Computed values

## SnSiGe₂ (#25), at 1.5 GPa
PET-OMat-S (machine-learned potential) results
V/N: 25.2 Å³ per atom

## Rh₄Ni (#87), at 2.5 GPa
HSE results
V/N: 12.8 Å³ per atom

## stannite Cu₂HgSnS₄, uniaxial strain ε = +2% along [110]
r2SCAN+SOC results
V/N: 21.4 Å³ per atom

## Mg₅Zn₂O₇ (#139)
GGA-PBEsol results
V/N: 9.5 Å³ per atom

## Sn2Se3 (R-3m)
SCAN+rVV10 results
V/N: 26.2 Å³ per atom

## NaBiTi2O6 (Imm2)
GGA-PBEsol results
V/N: 11.4 Å³ per atom

## rock-salt PbSe (#225), (110)-plane biaxial strain: -0.5%
GFN1-xTB (tight binding) results
V/N: 25.8 Å³ per atom
experimental value: unstrained PbSe (Fm-3m): volume = 28.45 Å³/atom (120 K, diffraction)

## CdInGaSe2Te2 (C2), at 3 GPa
r²SCAN results
V/N: 29.0 Å³ per atom

## Li₃Mg₂BiO₆ (#12)
MACE-MPA-0 (machine-learned potential) results
V/N: 10.5 Å³ per atom

## CsLiZnS₂ (#119)
WC results
V/N: 22.3 Å³ per atom

## Mo2IrRh (I4/mmm)
MACE-MPA-0 (machine-learned potential) results
V/N: 14.9 Å³ per atom

## CdN₆ (#5)
DFT-LDA results
V/N: 12.6 Å³ per atom

## Mg₂Ti₂Au₂AgZn (#115)
PET-MAD-S 1.6 (machine-learned potential) results
V/N: 16.9 Å³ per atom

## cubic perovskite SrFeO₃, (110)-plane biaxial strain: -1.5%
r²SCAN results
V/N: 11.0 Å³ per atom

## RaAu₂Cl₆ (#71)
r²SCAN results
V/N: 28.6 Å³ per atom

## TiNbGe₂Si₂ (#5)
HSEsol results
V/N: 14.7 Å³ per atom

## YZrN₂ (#166)
optB86b-vdW results
V/N: 13.0 Å³ per atom

## Ti₄Se₅Te₃ (#156)
r2SCAN+rVV10 results
V/N: 24.3 Å³ per atom

## In₂Ga₂AlAs₅ (#44)
r²SCAN results
V/N: 24.9 Å³ per atom

## Ba₂TlVO₆ (#225)
r²SCAN results
V/N: 14.0 Å³ per atom

## KAlSbH (#160)
GGA-PBEsol results
V/N: 25.5 Å³ per atom

## Zn3CdSSeTe2 (Cm)
GGA-PBEsol results
V/N: 25.5 Å³ per atom

## Fe₄ZrSi₃ (#123)
GGA-PBEsol results
V/N: 11.4 Å³ per atom

## MgS (#136), at 6 GPa
mBEEF results
V/N: 16.3 Å³ per atom
experimental value: MgS (Fm-3m) at ambient pressure: volume = 17.61 Å³/atom (diffraction)